Calculated properties

Q: What does HSE06 give for antiperovskite Ca3AuN?
A: The V/N is 22.6 Å^3/atom.
In experiments on it, the volume is 22.42 Å³/atom (diffraction).

Task: estimate the LDA (VWN) result for MgSiO$_{3}$ (space group No. 11).
Answer: calculated band gap 4.85 eV
As measured, MgSiO3 (enstatite, Pbca) has a band gap of 8.8 eV (300 K, normal-incidence specular reflectance).

Q: What does r2SCAN give for ordered BaMgSe$_{0.5}$S$_{1.5}$ (space group No. 25) (+2% uniaxial strain along [001])?
A: The lattice parameter a is 4.258 Å, the length of lattice vector b is 5.078 Å, the c is 9.825 Å, the theoretical density is 3.896 g/cm^3, the average nearest-neighbour interatomic distance is 2.723 Å and the min. Mg–1NN distance is 2.512 Å.

Q: What does r2SCAN give for Cs$_{5}$HBr$_{3}$F (space group No. 8)?
A: The lowest ω$_{opt}$(Γ) (< 0 if imaginary) is 23.45 cm-1, the mean electronic dielectric constant ε$_{∞}$ is 2.513 and the static refractive index n(0) averaged over directions is 1.585.

Q: What does BEEF-vdW give for VNbO$_{5}$ (space group No. 129)?
A: The lowest ω$_{opt}$(Γ) (< 0 if imaginary) is 62.04 cm-1.

Q: What does r2SCAN give for ordered Mg$_{0.5}$Zn$_{0.5}$Se$_{0.5}$Te$_{0.5}$ (space group No. 160)?
A: The m$_{e}$* is 0.16 m0.

Task: estimate the r²SCAN+D4 result for Ca2BiSbO6 (space group R3).
Answer: m$_{h}$* (harmonic average over directions) 1.768 m0

Task: estimate the PBEsol result for Zn$_{7}$S$_{2}$Se$_{3}$Te$_{2}$ (space group No. 160).
Answer: V/N 23.0 Å^3/atom

Q: What does r2SCAN give for YTi$_{2}$Al$_{4}$ (space group No. 139)?
A: The electrical resistivity at 300 K is 36.9 uOhm cm.

Task: estimate the PBEsol result for Mo2Cr3Fe (space group R-3m) (at 12 GPa).
Answer: V/N 11.9 Å^3/atom

Task: estimate the HSE06 result for CdSnS$_{3}$ (space group No. 62).
Answer: calculated minimum direct energy gap 0.674 eV

Q: What does r2SCAN give for AgAuSn (space group No. 107)?
A: The V/N is 20.0 Å^3/atom.

Task: estimate the r2SCAN result for ordered Sr$_{0.25}$Ca$_{0.75}$Ag$_{2}$ (space group No. 8).
Answer: Ca–neighbour distance averaged over the 16 closest atoms 3.475 Å and Sr–neighbour distance averaged over the 16 closest atoms 3.491 Å

Task: estimate the rev-vdW-DF2 result for ordered InI$_{0.5}$Cl$_{0.5}$Br$_{2}$ (space group No. 1).
Answer: V/N 33.0 Å^3/atom

Task: estimate the LDA result for CaMgGe (space group No. 129) (remark: doubtful: it includes the strain energy of another functional's geometry).
Answer: ΔE$_{f}$ -0.59 eV atom⁻¹

Task: estimate the mBEEF result for Mg$_{2}$Hf$_{2}$Ti (space group No. 139).
Answer: near-Fermi-level density of states (DOS, window half-width ≈ 0.2 eV) 0.630 states/eV per atom